Simulation summary

At the BEEF-vdW level, NaVCl6 (R-3) (remark: doubtful) shows an effective mass of electrons of 4.18 m₀. According to SevenNet-0 (machine-learned potential), trigonal NiPd2In3 (P-3m1) has an elastic stiffness constant C44 of 6.81 GPa, a VRH Poisson's ratio of 0.460, a v_L (polycrystal) of 3.571 km/s, a transverse acoustic velocity v_T in polycrystalline form of 0.969 km/s and a θ_D^el of 127.3 K. According to r2SCAN+SOC, orthorhombic CaZr2Ir2 (Fmmm) has a V/N of 22.4 Å³/atom. According to r²SCAN, ScAu5 (F-43m) has a VRH Poisson's ratio of 0.409, a v_L (polycrystal) of 3.394 km/s, a transverse acoustic velocity v_T in polycrystalline form of 1.332 km/s and a θ_D^el of 169.1 K. At the HSE level, rhombohedral PbZn4SSe4 (R3m) shows a calculated bandgap energy of 1.20 eV. At the SevenNet-l3i5 (machine-learned potential) level, rhombohedral Mg2Pd3Si (R-3m) (remark: without LO-TO splitting) shows an ω_max(Γ) of 380 cm^-1. At the r2SCAN+D3(BJ) level, tetragonal YScZn2 (P4/mmm) shows a calculated bandgap energy of 0.00 eV. According to MACE-MPA-0 (machine-learned potential), tetragonal Zn4RhCu (I4/mmm) (remark: without LO-TO splitting) has an ω_max(Γ) of 270 cm^-1. At the r²SCAN level, rhombohedral Ti2V3Cr (R-3m) shows a V/N of 14.4 Å³/atom. At the GGA-PBEsol level, Cd2GeSiP4 (I-4) shows a compression modulus of 78 GPa. At the HISS level, Sc2NiPd (P4/mmm) shows an average electron speed at the Fermi level of 7.930 10⁵ m/s. According to GGA-PBEsol, tetragonal Zr4Au (I4/mmm) has a formation energy of -0.26 eV/atom. According to HSE, monoclinic BaSbO3 (C2/m) (at the lattice parameters of BaBiO3) has a calculated smallest valence-to-conduction band gap at the same k-point of 2.761 eV. Experiment gives unstrained BaSbO3 (breathing-distorted cubic perovskite, Fm-3m) a smallest direct gap of 2.54 eV (powder, 300 K, diffuse reflectance spectroscopy). At the PBEsol+U+D3(BJ) level, rhombohedral Cd2BiSbO6 (R-3) shows a hole conductivity effective mass (directional harmonic mean) of 1.359 m₀, an arithmetic mean of the Voigt and Reuss shear moduli of 61.63 GPa, a polycrystalline Young's modulus (Hill) of 162.1 GPa, an elastic stiffness constant C11 of 267.5 GPa and an elastic stiffness constant C12 of 133.2 GPa. At the HISS level, rhombohedral GaSi2Ge (R3m) shows a density of states within about 0.2 eV of the Fermi energy of 0.319 states/eV per atom and an average electron speed at the Fermi level of 11.94 10⁵ m/s. According to HISS, rhombohedral Hg3ZnS3Te (R3m) has a calculated bandgap energy of 1.08 eV. At the r²SCAN level, hexagonal Zn4InGaO7 (P63/mmc) (uniaxial [1-100] strain of +3%, laterally clamped) shows a calculated smallest valence-to-conduction band gap at the same k-point of 1.438 eV. According to PET-OMAD-S (machine-learned potential), Pb3ZnSTe2Se (Pm) has a transverse acoustic velocity v_T in polycrystalline form of 1.324 km/s and a θ_D^el of 142.2 K. At the LDA level, rhombohedral V3C2 (R-3c) shows a V/N of 9.9 Å³/atom. According to HSE, tetragonal Mn2FeSi (P4/mmm) (at the lattice parameters of Mn2FeZn) (remark: doubtful: it relaxed to a cell whose proportions differ from the given one's by over 8%) has a calculated bandgap energy of 0.00 eV. At the r²SCAN level, cubic ZrZn2Ga (Fm-3m) shows a V/N of 16.6 Å³/atom. At the sX-LDA level, GaSiCN (P3m1) shows a calculated bandgap energy of 3.70 eV. According to r²SCAN, monoclinic Cu4TaNb3O12 (C2) (remark: doubtful: two programs disagree under PBEsol) has an effective mass of electrons of 2.26 m₀. At the HSE level, Mg2CdZnO4 (I-42m) (+1.6% biaxial strain in the (001) plane) shows a calculated bandgap energy of 2.99 eV.